Simulation summary

According to GGA-PBEsol, CaMgO4 in P21/c has a cell length a of 5.106 Å, a b of 5.015 Å, a unit cell dimension c of 5.168 Å, a calculated density of 3.222 g/cm^3, an average distance from each atom to its closest neighbor of 1.713 Å and a cell angle beta (conventional cell) of 91.06 deg. At the GGA-PBE level, Hf2TiN3 in Immm (+1.6% biaxial strain in the (001) plane, other dimensions held) shows a mean density of states in a window of roughly ±0.2 eV centred on E_F of 0.405 states/eV per atom, an energy relative to the unstrained structure of 10.66 meV per atom and a half-trace of the in-plane stress tensor (compression negative) of 9.468 GPa. At the GGA-PBE level, RuCoNi2 in #9 (-2.4% strain applied along the [100] axis) shows a cell length a of 4.995 Å, a b of 8.961 Å, a unit cell dimension c of 4.804 Å, a calculated density of 9.940 g/cm^3, an average distance from each atom to its closest neighbor of 2.485 Å and a shortest bond length from Co to its first coordination sphere of 2.475 Å. According to PW91, Cr7MoN8 in #8 (remark: doubtful) has a mean density of states in a window of roughly ±0.4 eV centred on E_F of 0.635 states/eV per atom. According to GGA-PBEsol, HfSi in #65 has a lowest ω_opt(Γ) (< 0 if imaginary) of 96.45 cm-1. At the GW (G0W0@LDA) level, CuAu-ordered Ga0.5Al0.5As in #115 shows a computed min. direct gap of 1.273 eV. At the GGA-PBE level, cubic double perovskite Ba2CaOsO6 (at 6 GPa) shows a cell length a of 8.307 Å, a calculated density of 6.963 g/cm^3, an average distance from each atom to its closest neighbor of 2.159 Å, a shortest bond length from Ca to its first coordination sphere of 2.227 Å, a longest Ca bond length in the first coordination shell of 2.227 Å and a (V − V_0)/V_0 of -4.678 %. As measured, Ba2CaOsO6 (Fm-3m) at ambient pressure has a = 8.359 Å (diffraction). At the GGA-PBEsol level, Zr2NC in R-3m shows a mean density of states in a window of roughly ±0.2 eV centred on E_F of 0.251 states/eV per atom and an average v_F of 8.171 10⁵ m/s. According to PET-OMAD-S (machine-learned potential), rock-salt SiC in #225 has a Voigt–Reuss–Hill shear modulus of 283.3 GPa, a Hill Young's modulus E_H of 622.7 GPa and an energy per atom referenced to the P63mc structure of 657.3 meV per atom. In the lab, SiC (6H, P63mc) shows a Young's modulus of 448 GPa. In the lab, SiC (hexagonal (α)) shows a shear modulus of 192 GPa (ceramic, 293 K, high purity, hot-pressed powder). At the GGA-PBE level, ScPO4 in #82 ((001) biaxial strain, ε = +0.8%) (remark: doubtful) shows a harmonic mean of the directional hole effective masses of 2.070 m₀. At the WC level, In3GaBi4 in P-43m shows a mean density of states in a window of roughly ±0.2 eV centred on E_F of 0.093 states/eV per atom. At the GGA-PBE level, cubic perovskite SrSnO3 shows a bulk elastic modulus of 142 GPa. According to r2SCAN meta-GGA, PbGe in #186 has an elastic tensor component C33 of 87.09 GPa, an elastic tensor component C44 of 19.82 GPa, a Poisson's ratio (Hill) of 0.266, a polycrystalline P-wave velocity of 3.185 km/s, a transverse elastic wave velocity in the polycrystal of 1.798 km/s and a Debye temperature from elastic constants of 187.8 K. According to GGA-PBEsol, Y2AlN3 in #71 has an atomic volume of 12.5 Å³/atom. At the PET-MAD-S 1.6 (machine-learned potential) level, Mo2Ga in #194 (remark: without LO-TO splitting) shows a highest-frequency Γ mode without LO–TO splitting of 277 cm-1. At the TPSS level, BiSbO4 in Cmmm (+1.6% uniaxial strain along [010]) shows a computed min. direct gap of 2.020 eV. At the HSE06@PBE level, h-BN (+3% strain applied along the [11-20] axis) shows a computed min. direct gap of 4.684 eV. Experimentally, BN (hexagonal (layered), P63/mmc) has a smallest direct gap of 6.42 eV (film, 300 K, photocurrent excitation spectroscopy). According to GGA-PBEsol, ScPb2NbO6 in #25 (-1.6% strain applied along the [010] axis) has a computed min. direct gap of 2.305 eV. When unstrained ScPb2NbO6 (alloy, Pm-3m) is measured, the band gap is 3.2 eV (optical absorption edge). According to SevenNet-l3i5 (machine-learned potential), Mo3RuNi2Si3 in P3m1 (remark: without LO-TO splitting) has a highest-frequency Γ mode without LO–TO splitting of 382 cm-1. At the GGA-PBE level, Gd2Co2AlAs in #99 shows an enthalpy of formation of -0.62 eV per atom. At the MACE-MPA-0 (machine-learned potential) level, GaN ((0001) biaxial strain, ε = +3%) shows an energy relative to the unstrained structure of 24.39 meV per atom and a half-trace of the in-plane stress tensor (compression negative) of 10.49 GPa. At the r2SCAN+D3(BJ) level, NbReS2Se2 in #187 (-2% strain applied along the [1-100] axis) shows a cell length a of 3.310 Å, a unit cell dimension c of 12.30 Å, a calculated density of 7.015 g/cm^3, an average distance from each atom to its closest neighbor of 2.476 Å, a shortest bond length from Re to its first coordination sphere of 2.393 Å and a longest Re bond length in the first coordination shell of 2.406 Å. At the r2SCAN meta-GGA level, ordered Hf1.5Zr1.5N2O3 in #8 (+3% strain applied along the [010] axis) shows an atomic volume of 14.2 Å³/atom. At the PET-MAD-S 1.6+D3(BJ) (machine-learned potential) level, Sb2Te3 in R-3m (-1.5% biaxial strain in the (0001) plane) shows a lowest ω_opt(Γ) (< 0 if imaginary) of 54.35 cm-1.